Computed values

Q: What does LDA give for orthorhombic Sn₃ZnCs₂Se₈ (space group #19)?
A: The atomic volume is 30 Å³ per atom.
In the lab, it shows a volume of 32.44 Å³/atom (293 K, diffraction).

Task: estimate the PBEsol-1/2 result for caesium silver antimony chloride double perovskite (lattice parameters and atomic positions from r2SCAN+rVV10).
Answer: calculated smallest direct band-gap energy Eg,dir 3.45 eV

Q: What does SCAN give for TiP-type molybdenum monocarbide?
A: The elastic modulus C33 is 499 GPa, the elastic modulus C44 is 154 GPa and the elastic modulus C66 is 188 GPa.

Task: estimate the revPBE+D3 result for tetragonal platinous sulfide.
Answer: unit cell dimension a 3.438 angstrom and unit-cell parameter c 6.136 angstrom
Experiment gives it a = 3.47, c = 6.11 Å (cooperite, tetragonal).

Task: estimate the vdW-DF2 result for monoclinic beryllium hexaaluminate (space group #14).
Answer: heat of formation -3.3 eV atom⁻¹
In experiments on BeAl6O10 (phase not stated), the formation enthalpy is -1342.6 kcal/mol, or -3.4248 eV/atom (298 K).

Q: What does optB88-vdW give for Ti3GeC2 (space group P63/mmc)?
A: The unit cell dimension a is 3.099 angstrom and the unit-cell parameter c is 17.817 angstrom.
Measurements on Ti3GeC2 (P63/mmc) find a = 3.07, c = 17.76 Å.

Task: estimate the PBE0 result for zinc-blende aluminum monophosphide.
Answer: elastic modulus C33 138 GPa, elastic modulus C44 66.1 GPa and elastic modulus C66 66.1 GPa

Task: estimate the LAK result for orthorhombic disodium metasilicate (space group #36).
Answer: heat of formation -2.6 eV atom⁻¹
Measurements on it find a formation enthalpy of -371.2 kcal/mol.

Task: estimate the vdW-DF2 result for lacunar spinel V₄GaSe₈ (space group #216).
Answer: atomic volume 23 Å³ per atom
Measurements on it find a volume of 20.02 Å³/atom (diffraction).

Q: What does PBE+D3 give for low-temperature argyrodite SnAg₈Se₆ (remark: it relaxed far from the starting structure)?
A: The atomic volume is 22 Å³ per atom.
When it is measured, the volume is 22.80 Å³/atom (diffraction).

Q: What does r²SCAN0 give for monoclinic gallium bromide (space group #14)?
A: The calculated bandgap energy is 5.7 eV.

Q: What does r²SCAN+D3 give for sursassite (Mn₂Al₃Si₃O₁₄H₃) (remark: D3 may have made this false)?
A: The heat of formation is -2.6 eV atom⁻¹.

Q: What does BEEF-vdW give for tetragonal zirconium(IV) silicate (space group #141)?
A: The heat of formation is -3.1 eV atom⁻¹.
In the lab, it shows a formation enthalpy of -2023.8 kJ/mol (zircon, 298 K).

Task: estimate the vdW-DF2 result for beta-lithium aluminide (space group #227).
Answer: unit cell dimension a 6.398 angstrom
In experiments on it, a = 6.36 Å (B32 (NaTl type)).

Task: estimate the HSE06+D3 result for KF (space group Fm-3m) (remark: without LO-TO splitting).
Answer: ω_max(Γ) 202 cm-1
When KF (Fm-3m) is measured, the highest zone-centre phonon is 185.8 cm⁻¹.

Q: What does HSE06+D3 give for orthorhombic GaYBa₂Te₅ (space group #36)?
A: The calculated smallest direct band-gap energy Eg,dir is 1.00 eV.
Experiment gives it a band gap of 1.08 eV (powder, diffuse reflectance).

Q: What does vdW-DF-cx give for PdPb2 (space group I4/mcm)?
A: The atomic volume is 23 Å³ per atom.
In experiments on it, the volume is 22.95 Å³/atom (diffraction).

Q: What does PBEsol give for cubic perovskite rubidium calcium trifluoride?
A: The unit cell dimension a is 4.437 angstrom.
In experiments on it, a = 4.452 Å.

Q: What does TASK give for rock-salt tin monotelluride (space group #225) (lattice parameters and atomic positions from r2SCAN+rVV10)?
A: The calculated bandgap energy is 0.5 eV.
As measured, it has a band gap of 0.3 eV (NaCl type).

Q: What does optB88-vdW give for monoclinic tetraboron carbide (space group #8)?
A: The heat of formation is -0.1 eV atom⁻¹.
Measurements on B4C (R-3m) find a formation enthalpy of -0.147 eV/atom (298.15 K).

Q: What does HSE06 give for cubic caesium lead chloride (lattice parameters and atomic positions from r2SCAN+rVV10)?
A: The calculated smallest direct band-gap energy Eg,dir is 2.65 eV.

Q: What does r²SCAN give for wurtzite zinc monoxide?
A: The sound velocity, longitudinal is 6.00 km/s, the transverse acoustic velocity is 2.71 km/s and the Debye temperature is 399 K.
Experiment gives it a longitudinal speed of sound of 6.4 km/s (300 K), a transverse speed of sound of 2945 m/s (wurtzite) and a Debye temperature of 414 K (calorimetric, T→0 limit from published cryogenic heat capacities).

Task: estimate the r²SCAN result for K2Hg(CN)4 (space group Fd-3m).
Answer: B0 17 GPa

Task: estimate the optB86b-vdW result for tetragonal Au₂Hf (space group #139).
Answer: unit cell dimension a 3.544 angstrom and unit-cell parameter c 8.720 angstrom
In experiments on it, a = 3.527, c = 8.663 Å (MoSi2 type).

Task: estimate the PBEsol result for hexagonal zinc(II) sulfide.
Answer: unit cell dimension a 3.782 angstrom and unit-cell parameter c 6.206 angstrom
Experiment gives ZnS (P63mc) a = 3.822, c = 6.26 Å (wurtzite, 300 K).

Q: What does vdW-DF-cx give for tetragonal AgTlTe₂ (space group #119)?
A: The unit cell dimension a is 3.379 angstrom and the unit-cell parameter c is 19.626 angstrom.
In the lab, it shows a = 3.92, c = 15.22 Å (298 K).

Q: What does RPBE give for bcc Fe (space group Im-3m)?
A: The G_iso is 72.3 GPa, the aggregate Young's modulus is 190 GPa, the ν_iso is 0.315, the elastic modulus C11 is 248 GPa, the elastic modulus C12 is 133 GPa and the elastic modulus C13 is 133 GPa.
In the lab, Fe (Im-3m) shows a shear modulus of 81.4 GPa (293 K), a Young's modulus of 210 GPa (99% Fe), a Poisson's ratio of 0.29 (α, bcc), a C11 of 226 GPa (α, 298 K) and a C12 of 141 GPa (α, single crystal).

Q: What does PBE give for tetragonal ZrBa₂S₄ (space group #139)?
A: The heat of formation is -1.9 eV atom⁻¹.

Q: What does SCAN give for zinc-blende gallium monoarsenide?
A: The atomic volume is 23 Å³ per atom.
Experimentally, it has a volume of 22.59 Å³/atom (diffraction).

Task: estimate the AM05 result for orthorhombic potassium monoferrite (space group #61).
Answer: atomic volume 15 Å³ per atom
In experiments on it, the volume is 15.55 Å³/atom (diffraction).

Q: What does rev-vdW-DF2 give for melilite-type distrontium magnesium disilicate?
A: The atomic volume is 14 Å³ per atom.
In the lab, Sr2MgSi2O7 (P-421m) shows a volume of 13.81 Å³/atom (293 K, diffraction).

Task: estimate the BLYP result for Eu3Sb4S9 (space group Pnma) (remark: it relaxed far from the starting structure).
Answer: unit cell dimension a 17.062 angstrom, cell length b 4.140 angstrom and unit-cell parameter c 25.008 angstrom
As measured, it has a = 16.495, b = 4.031, c = 23.843 Å (diffraction, on the paper's own axes).